formula, symmetry, system, theory, remark, result, lab value
rock-salt ZnS, Fm-3m, -, r2SCAN+D3(BJ), -, energy difference ΔE with respect to the zincblende phase 294.0 meV per atom, -
Zn2BiBr, R-3m, -, PBE, -, density of states N(E) averaged over approximately E_F ± 0.2 eV 0.332 states/eV per atom; average Fermi velocity 7.673 10⁵ m/s; elastic modulus C11 51.97 GPa; elastic modulus C12 42.91 GPa; elastic modulus C13 34.67 GPa; elastic modulus C33 72.19 GPa, -
MgZnO2, P3m1, -, PBEsol+D3, -, calculated E_g (direct) 1.858 eV, "MgZnO2 (alloy, P63mc): band gap = 4.5 eV (film)"
rhombohedral InAlO3, "R3m, rhombohedral", (11-20) plane strained biaxially by -1%, HSE06@PBE, -, calculated energy band gap 3.9 eV, -
tetragonal barium magnesium fluoride, "P4/mmm, tetragonal", -, PET-MAD-S 1.6 (machine-learned potential), -, heat of formation -3.8 eV per atom, -
monoclinic Ge2SiN4, "P21/m, monoclinic", +3% [001] uniaxial strain, PBE, -, longest center-to-vertex distance in the Ge coordination polyhedron 1.889 angstrom; average Poisson strain -0.822 %, -
cubic perovskite lanthanum cobaltite, -, -, PBEsol, -, atomic volume 11 Å3/atom, volume = 11.15 Å³/atom (diffraction)
orthorhombic AgCuAu2Sn2, "Cmcm, orthorhombic", (001) plane strained biaxially by +2.4%, PBE, -, atomic volume 20 Å3/atom, -
1T-RhTe2, P-3m1, -, PBE, -, density of states N(E) averaged over approximately E_F ± 0.2 eV 0.668 states/eV per atom; average Fermi velocity 4.837 10⁵ m/s, -
orthorhombic CsNiZrF7, "Cmcm, orthorhombic", -, PBE+U, -, atomic volume 16 Å3/atom, -
hexagonal titanium aluminide, "P-6m2, hexagonal", (0001) plane strained biaxially by -2%, LDA, without LO-TO splitting, ω_max(Γ) 354 cm^-1, -
orthorhombic TiTa3C4, "Pmmm, orthorhombic", -, optB88-vdW, -, atomic volume 11 Å3/atom, -